Simulation summary

| compound | symmetry | system | experiment | functional | remark | result |
|---|---|---|---|---|---|---|
| Ta2AlC MAX phase | P63/mmc | - | - | r2SCAN, corrected for spin-orbit coupling | - | E_f -0.60 eV atom⁻¹ |
| chalcopyrite silver aluminum telluride | - | - | - | r2SCAN meta-GGA | - | cohesion energy 3.19 eV atom⁻¹ |
| GdFeO3 | Pnma | - | - | r2SCAN+D4 | the highest polar mode's | TO phonon wavenumber at the Brillouin zone centre 540 cm^-1 |
| CsCl-type cobalt aluminide | - | - | - | DFT (PBE) | - | mean atomic volume 11.6 Å³/atom |
| K3B6O10Br | R3m | - | - | rev-vdW-DF2 | - | calculated min. direct gap 5.11 eV |
| PbVO3Cl | Pnma | - | - | DFT (PBEsol) | - | mean atomic volume 15.7 Å³/atom |
| Hg3AsS4Cl | P63mc | on the r2SCAN structure | - | DD-r2SCANH with spin-orbit coupling | - | calculated min. direct gap 3.00 eV |
| hexagonal close-packed thallium | - | - | C33 52.8 GPa (single crystal, 300 K), C44 7.26 GPa (hexagonal, single crystal, 300 K, adiabatic), C66 2.7 GPa (hexagonal, single crystal, 298 K) | vdW-DF3-opt2 | - | elastic tensor component C33 54.1 GPa; elastic tensor component C44 8.0 GPa; elastic tensor component C66 4.1 GPa |
| GdScS3 | Pnma | - | - | HSEsol | - | site-resolved spin magnetic moment of Gd 6.99 μ_B |
| LiBa4Ga5Se12 | P-421c | - | volume 27.35 Å³/atom (93 K, diffraction) | RPBE | - | mean atomic volume 30.2 Å³/atom |
| fluorite-type SrCl2 | Fm-3m | - | formation enthalpy -828.9 kJ/mol, or -2.864 eV/atom (cubic, 298 K) | rev-vdW-DF2 | - | E_f -2.72 eV atom⁻¹ |
| Ni3B | Pnma | - | volume 9.48 Å³/atom (293 K, diffraction) | r2SCAN-L | - | mean atomic volume 9.4 Å³/atom |
| Hf3Ge2 | P4/mbm | - | a = 7.06, c = 3.72 Å (U3Si2 type) | r2SCAN meta-GGA | - | a 7.110 Å; unit-cell edge length c 3.696 Å |
| Cs2CdGe3Se8 | P212121 | - | - | PBE0 | - | E_f -0.75 eV atom⁻¹ |
| RbBiGeS4 | P21/c | on the r2SCAN+rVV10 structure | RbBiGeS4 (monoclinic): band gap 2.23 eV | G₀W₀@PBE | - | calculated band gap Eg 2.78 eV |
| zinc-blende copper(I) iodide | - | on the r2SCAN+rVV10 structure | band gap 2.95 eV (sphalerite, 298 K, direct) | r2SCANh | - | calculated min. direct gap 2.53 eV |
| tetragonal zinc phosphide | - | - | volume 18.59 Å³/atom (diffraction) | AM05 | - | mean atomic volume 17.9 Å³/atom |
| clinopyroxene LiCrGe2O6 | P21/c | - | - | PBE+U | - | E_f -2.13 eV atom⁻¹ |
| hexagonal CrH | P63/mmc | - | bulk modulus 248 GPa (298 K, DAC XRD compression) | rVV10 | - | bulk elastic modulus 245 GPa |
| Pd2ZrGa | Fm-3m | - | - | vdW-DF2 | - | mean atomic volume 18.3 Å³/atom |
| strontianite (strontium carbonate) | - | - | shear modulus 32 GPa (strontianite (aragonite type), single crystal, 298 K, from single-crystal stiffnesses, Brillouin spectroscopy) | r2SCAN+rVV10 | - | modulus of elasticity in shear (isotropic) 34.4 GPa; tensile modulus (isotropic) 88.4 GPa; isotropic transverse contraction ratio 0.286; elastic tensor component C11 79.2 GPa; elastic tensor component C12 36.9 GPa; elastic tensor component C13 49.0 GPa |
| monoclinic cerium phosphate | - | - | formation enthalpy -1964 kJ/mol, or -3.392 eV/atom (powder, 298 K, oxide melt solution calorimetry) | r2SCAN0 | - | E_f -3.40 eV atom⁻¹ |
| α-germanium monosulfide | - | - | formation enthalpy -69 kJ/mol (orthorhombic) | vdW-DF-cx | - | E_f -0.34 eV atom⁻¹ |
| Li2ZnSnSe4 | Pc | - | a = 6.685, b = 7.03 Å (single crystal, 296 K, single-crystal X-ray diffraction, on the paper's own axes) | r2SCAN+rVV10 | - | a 6.695 Å; unit-cell parameter b 7.026 Å; unit-cell edge length c 10.668 Å; lattice parameter β 128.83 degrees |